DFT results

When La2PtI2 in P-3m1 is calculated with vdW-DF-cx, the theoretical bandgap energy is 0.00 eV.

When ordered Cs<sub>0.5</sub>Li<sub>0.5</sub>F in C2/c, #15 is calculated with r2SCAN, the volume is 17.8 A^3/atom. As measured, Cs0.5Li0.5F (C2/c) has a volume of 17.88 Å³/atom (diffraction).

We ran HSE06 on CsLuS<sub>2</sub> in P6<sub>3</sub>/mmc, #194 and found that its theoretical bandgap energy is 3.09 eV.

We ran r2SCAN on BaIClF in I4/mmm, #139 and found that its heat of formation is -2.64 eV atom⁻¹.